Sn$_3$Si$_5$Ge$_8$ (space group Cm) (Cm configuration, 50% heteroatomic pairs) was studied in GFN1-xTB (tight binding) (remark: without LO-TO splitting), where its highest phonon wavenumber at q = 0 (without LO–TO splitting) equals 358 cm^-1.
TiMoN$_2$ (titanium molybdenum nitride) (space group P-6) was studied in PET-OMat-S (machine-learned potential) (remark: without LO-TO splitting), where its highest phonon wavenumber at q = 0 (without LO–TO splitting) equals 640 cm^-1.
the Li-Mg-Pt compound LiMg$_2$Pt (space group Fm-3m) (ε$_{biax}$ = -1% in the (001) plane) was studied in PBEsol (remark: without LO-TO splitting), where its highest phonon wavenumber at q = 0 (without LO–TO splitting) equals 375 cm^-1.
As measured, unstrained MoTe2 (P63/mmc) has a highest zone-centre phonon of 290 cm⁻¹ (micro-Raman). 2H-MoTe2 (space group P63/mmc) (-2% uniaxial strain along [11-20]) was studied in rev-vdW-DF2 (remark: without LO-TO splitting), where its highest phonon wavenumber at q = 0 (without LO–TO splitting) equals 286 cm^-1.
Sc$_3$Al$_2$InN$_6$ (scandium aluminum indium nitride) (space group C2/m) was studied in MACE-MPA-0 (machine-learned potential) (remark: without LO-TO splitting), where its highest phonon wavenumber at q = 0 (without LO–TO splitting) equals 580 cm^-1.
Within Stillinger-Weber (force field), ZnHgS$_2$ (zinc mercury sulfide) (space group P-4m2) ([100] axis strained uniaxially by -0.75%) (remark: without LO-TO splitting) is found to have a highest phonon wavenumber at q = 0 (without LO–TO splitting) of 443 cm^-1.
Within PBEsol, a two-dimensional crystal of In$_2$TeSe (uniaxial ΔL/L$_0$ = -2% along the in-plane direction orthogonal to a shortest lattice vector) (remark: without LO-TO splitting) is found to have a highest phonon wavenumber at q = 0 (without LO–TO splitting) of 215 cm^-1.
Ge$_3$As$_4$ (space group I-43d) (ε$_{biax}$ = +0.8% in the (001) plane) was studied in PBEsol (remark: without LO-TO splitting), where its highest phonon wavenumber at q = 0 (without LO–TO splitting) equals 263 cm^-1.
Within PET-OMAD-S (machine-learned potential), Zr$_3$TiNb$_2$N$_6$ (zirconium titanium niobium nitride) (space group Pm) (remark: without LO-TO splitting) is found to have a highest phonon wavenumber at q = 0 (without LO–TO splitting) of 611 cm^-1.
BaAl$_2$PbO$_6$ (barium aluminum lead oxide) (space group R32) was studied in MACE-MPA-0 (machine-learned potential) (remark: without LO-TO splitting), where its highest phonon wavenumber at q = 0 (without LO–TO splitting) equals 642 cm^-1.
K2BrI (space group P4/mmm) was studied in PBE (remark: without LO-TO splitting), where its highest phonon wavenumber at q = 0 (without LO–TO splitting) equals 121 cm^-1.
Mg3SeTe2 (space group Imm2) was studied in PET-MAD-S 1.6 (machine-learned potential) (remark: without LO-TO splitting), where its highest phonon wavenumber at q = 0 (without LO–TO splitting) equals 287 cm^-1.